| Crystal | Space group | Case | experimental value | Functional | Remark | Calculated smallest direct gap [eV] |
|---|---|---|---|---|---|---|
| WMoS₂Te₂ | Cm, no. 8 | ultrathin sheet, layer count 3 | - | rev-vdW-DF2 | - | 1.200 |
| M'-type yttrium tantalate | - | - | YTaO4 (C2/c): band gap = 5.0 eV (transmittance) | PBE | - | 4.429 |
| B1 lithium chloride(110) surface | - | film 14.3 angstroms in thickness | bulk LiCl (NaCl structure, Fm-3m): band gap = 9.4 eV | HSE06+D3(BJ) | - | 6.383 |
| tellurium(0001) surface | P3₁21, no. 152 | film 6.0 angstroms in thickness | bulk Te (P3121): band gap = 0.33 eV | HSE06 | - | 1.159 |
| γ-GaSe | R3m | sheet, 4 layers | GaSe (R3m): band gap = 3.0 eV (film, doped, 2 layers, 77 K, Scanning tunnelling spectroscopy) | LDA | - | 1.206 |
| 3R-MoSSe | - | ultrathin sheet, layer count 3 | - | PBE+D3(BJ) | - | 0.565 |
| wurtzite aluminum arsenide(101̄0) surface | P6₃mc, no. 186 | film 10.5 angstroms in thickness | bulk AlAs (zincblende, F-43m): smallest direct gap = 3.02 eV (300 K) | PBE+D3(BJ)+SOC | - | 1.665 |
| ZnGeN2 | R3m | (11-20) surface, 4.8 Å film | bulk ZnGeN2 (orthorhombic, Pna21): band gap = 3.3 eV (direct) | LDA | - | 0.833 |
| Sb2S3 | R-3m | - | Sb2S3 (Pnma): smallest direct gap = 1.72 eV (single crystal, direct, optical absorption) | HSE06 | - | 0.555 |
| gallium(II) sulfide | R3m, no. 160 | ultrathin sheet, layer count 3 | bulk GaS (hexagonal layered, P63/mmc): smallest direct gap = 3.1 eV | HSE06@PBE | - | 2.849 |
| cuprite copper(I) oxide | - | - | band gap = 2.12 eV (cuprite, simple cubic, 300 K, time-resolved two-photon photoemission) | PBE+D3 | - | 0.557 |
| Al₅PAs₃Sb | R3m, no. 160 | - | - | revTPSS | - | 0.960 |
| Sn₂Ge₂SeTe₃(010) surface | Cm, no. 8 | film 8.6 angstroms in thickness | - | HSE06@PBE | - | 1.144 |
| chalcopyrite cadmium tin arsenide(110) surface | I4̄2d, no. 122 | film 8.6 angstroms in thickness | bulk CdSnAs2 (chalcopyrite, I-42d): band gap = 0.26 eV (0 K) | PBE | - | 0.765 |
| 1T-HfS2 | P-3m1 | sheet, 2 layers | - | PBE+D3(BJ) | - | 2.011 |
| MgIn₂TiN₄ | P6̄m2, no. 187 | - | - | HSE06 | - | 1.491 |
| BaSrTiO₄(100) surface | I4mm, no. 107 | film 9.8 angstroms in thickness | - | revPBE | - | 2.069 |
| cesium hexafluorozirconate | P3̄m1, no. 164 | - | - | HSE06@PBE | - | 9.772 |
| Bi₂Te₂Se | R3̄m, no. 166 | ultrathin sheet, 1-layer slab | bulk Bi2Te2Se (R-3m): band gap = 0.3 eV | HSE06 | - | 1.720 |
| zinc-blende aluminum phosphide | F4̄3m, no. 216 | - | smallest direct gap = 3.63 eV (zincblende, at zone centre, extrapolated to 0 K) | HSEsol | - | 3.904 |
| tetragonal LaVO4 | I41/amd | (100) surface, 3.8 Å film | - | r2SCAN | - | 3.913 |
| alpha-GeSe | Pnma | sheet, 2 layers | GeSe (Pnma): smallest direct gap = 1.52 eV (nanostructure, 4 layers, diffuse reflectance) | HSE06@PBE | - | 1.411 |
| carbon(111) surface | Fd3̄m, no. 227 | 22.6-Å-thick slab passivated with hydrogen | bulk C (Fd-3m): smallest direct gap = 7.3 eV (ultraviolet reflectance with Kramers-Kronig analysis) | non-SCC DFTB+LJ (tight binding) | - | 7.746 |
| In₂SeS | Cm, no. 8 | - | - | HSE06@PBE | - | 1.173 |
| AlSc₂N₃(001) surface | Immm, no. 71 | film 18.5 angstroms in thickness | - | revPBE | - | 0.799 |
| Rb₂KScH₆ | Fm3̄m, no. 225 | - | - | PBEsol | - | 2.781 |
| Pb₂SSe | Pmn2₁, no. 31 | - | PbS0.5Se0.5 (alloy, Fm-3m): band gap = 0.33 eV (300 K) | PBEsol | doubtful: the gap is so narrow that the bands may be crossed or inverted | 0.105 |
| W₂MoS₃Se₃ | Cm, no. 8 | ultrathin sheet, layer count 2 | - | PBEsol | - | 1.530 |
| Sn₂PbS₃(101̄0) surface | P3̄m1, no. 164 | film 7.2 angstroms in thickness | - | PBE | - | 0.615 |
| BiSbSTe₂ | R3m, no. 160 | ultrathin sheet, 1-layer slab | - | r2SCAN+D3(BJ) | - | 1.348 |
| lithium thiogallate(110) surface | I4̄2d, no. 122 | film 10.0 angstroms in thickness | bulk LiGaS2 (orthorhombic Pna21): band gap = 4.15 eV (single crystal, optical absorption) | WC | - | 2.644 |
| lithium scandate | P4₁2₁2, no. 92 | - | - | HSE06 | - | 5.761 |